PET-OMat-S (machine-learned potential) predicts that Ga3AlAs4 (P1) (Cm order with 42% unlike pairs) has a V/N of 24 Å³ per atom.
MACE-MPA-0 (machine-learned potential) gives WO3 (Cmcm) (+1.2% uniaxial strain along [001]) a V/N of 15 Å³ per atom. In the lab, unstrained WO3 (P21/c) shows a volume of 13.24 Å³/atom (diffraction).
PBEsol predicts that Mg3CTe (Pm-3m, no. 221) (-2.4% biaxial strain in the (001) plane) has a V/N of 17 Å³ per atom.
r2SCAN predicts that BeAu (Pm-3m, no. 221) has a V/N of 13 Å³ per atom. In experiments on BeAu (P213), the volume is 12.71 Å³/atom (diffraction).
PBEsol predicts that collinsite (Ca2MgH4P2O10) (+1% biaxial strain in the (001) plane) has a V/N of 10 Å³ per atom. As measured, unstrained Ca2MgH4P2O10 (P-1) has a volume of 9.77 Å³/atom (diffraction).
LAK gives AuCoAs2 (P-3m1, no. 164) (+3% biaxial strain in the (10-10) plane) a V/N of 18 Å³ per atom.
PBEsol gives barium tritelluride (P-421m, no. 113) (+2.4% uniaxial strain along [100]) a V/N of 34 Å³ per atom.
LDA gives ScBP2 (P3m1) a V/N of 15 Å³ per atom.